First-principles data

compound, space group, system, lab value, functional, remark, result
tetragonal ordered AlP0.5As0.5, P-4m2, -, -, DFT (r2SCAN), without LO-TO splitting, highest zone-center phonon frequency 418 cm-1
Mg3Zn2CdO6, P31m, -, -, DFT (PBEsol), doubtful, mean electronic relative permittivity 4.104; long-wavelength refractive index (mean over directions) 2.026
hexagonal LaMn2Li3 intermetallic, P6/mmm, -2.4% uniaxial deformation along [1-100], -, DFT (PBEsol), -, volume 18.6 Å³/atom
monoclinic ZrSn2PtSe8 (zirconium tin platinum selenide), C2/m, "[001], [010] shear strain component = +3%", -, DFT (r2SCAN), -, mean distance to the nearest neighbour 2.602 Å; shortest distance from Pt to its first shell of neighbours 2.519 Å; longest distance from Pt to its first shell of neighbours 2.559 Å
cubic calcium dichloride (CaCl2), Fm-3m, -, CaCl2 (phase not stated): refractive index 1.52 (orthorhombic), DFT (PBE), -, lowest optical phonon at the zone centre (negative if imaginary) 142.0 cm⁻¹; mean electronic relative permittivity 3.085; long-wavelength refractive index (mean over directions) 1.756; birefringence (extraordinary less ordinary index) 0.000
monoclinic ordered Ge0.25Si0.75, P2/m, (100) in-plane biaxial strain of -1.6%, -, DFT (PBEsol), -, lowest optical phonon at the zone centre (negative if imaginary) 74.64 cm⁻¹
monoclinic ordered Cs0.5Rb0.5I4, Pc, (001) in-plane biaxial strain of -2%, -, DFT (PBE), -, longest distance from I to its first shell of neighbours 3.313 Å; strain normal to the (001) plane 1.771 %
tetragonal MgMnTe2 (magnesium manganese telluride), P-4m2, +2.4% uniaxial deformation along [001], -, MACE-MPA-0+D3(BJ) (machine-learned potential), -, volume 32.4 Å³/atom
rhombohedral MgPtO2 (magnesium platinum oxide), R-3m, with the lattice vectors of MgNiO2, -, DFT (PBEsol), -, density of states within about 0.2 eV of the Fermi level 0.965 states/eV per atom; mean Fermi velocity 2.051 10⁵ m/s
orthorhombic CrNiFe4O8 (chromium nickel iron oxide), Imm2, -, -, PBE+U, -, largest spin moment on one atom 4.270 μB
monoclinic Si8C7Ge, Pm, -0.75% uniaxial deformation along [010], -, PET-OMAD-S (machine-learned potential), -, volume 11.3 Å³/atom
cubic lead nickel tungstate (Pb2NiWO6), Fm-3m, +2% axial strain along [001] at fixed cross-section, -, hybrid DFT (HSE06), -, net magnetic moment 0.20 μB/atom
β-mercury(II) sulfide, -, -, volume 25.05 Å³/atom (diffraction), DFT (PBEsol), -, volume 25.6 Å³/atom
BiSb5Te9, -, "freestanding sheet, -1% in-plane uniaxial strain perpendicular to the shortest lattice vector", -, DFT (PBE), -, "hole mass (harmonic mean over directions) 0.554 m_e; energy relative to the unstrained cell 0.559 meV/atom; uniaxial stress, positive in tension -0.546 N/m"
rhombohedral Zr4C3N, R-3m, -, -, DFT (PBE), -, density of states within about 0.2 eV of the Fermi level 0.166 states/eV per atom
orthorhombic Fe4Co3Ni intermetallic, Pmm2, (010) in-plane biaxial strain of -1%, -, DFT (PBEsol), -, theoretical band gap 0.00 eV